First-principles data

compound, space group, measured, theory, average volume per atom [Å3/atom]
HfZrO4, P-4m2, -, r²SCAN, 11.2
CsZr12Bi8N8, #166, -, r²SCAN, 22.5
brannerite-type MgV2O6, -, volume 11.28 Å³/atom (diffraction), r2SCAN+U+rVV10, 10.9
NbZnGaAl, Pmmm, -, r²SCAN, 15.2